Crystal & Space group & System & expt. & Method & Result \\
\hline
K$_{4}$BeP$_{2}$ & R$\bar{3}$m & - & - & HSEsol & calculated smallest valence-to-conduction band separation at the same k-point 1.87 eV; ρ$_{calc}$ 1.72 g/cm³; energy relative to competing phases -52 meV per atom \\
Chevrel-phase SnMo$_{6}$S$_{8}$ & - & - & volume = 18.43 Å³/atom (diffraction) & DFT (r2SCAN) & V/N 19 Å3/atom \\
ReSeS & P-1 & - & - & vdW-DF3-opt2 & magnetization M 0.0 μB/atom \\
RaMgPt$_{2}$ & I4/mcm & - & - & DFT (r2SCAN) & ρ$_{calc}$ 10.73 g/cm³; energy relative to competing phases 478 meV per atom; cohesive energy (E$_{coh}$) 3.99 eV per atom; density of states at the Fermi energy 0.07 per eV per atom \\
Cr$_{2}$F$_{5}$ (dichromium pentafluoride) & Cmmm & - & - & r²SCAN+U & magnetization M 0.0 μB/atom \\
CsPtBi & P2$_{1}$/m & no spin & - & DFT (r2SCAN) & formation energy from the elements -0.4 eV per atom \\
PS$_{4}$ & P1 & - & - & r²SCAN+D4 & V/N 25 Å3/atom \\
LiLuO2 & C2/c & - & - & DFT (r2SCAN) & V/N 12 Å3/atom \\
Hg3Te2Cl2 & I213 & - & volume = 29.01 Å³/atom (diffraction) & r²SCAN+D3 & V/N 29 Å3/atom \\
Cr$_{7}$V$_{5}$O$_{24}$ & P1 & - & - & r²SCAN+U & ρ$_{calc}$ 4.72 g/cm³ \\
Mg$_{2}$CoFeO$_{4}$ & Imma & - & - & r²SCAN+U & ρ$_{calc}$ 4.90 g/cm³; energy relative to competing phases 40 meV per atom \\
CsRbPd & Pnma & - & - & DFT (r2SCAN) & V/N 42 Å3/atom \\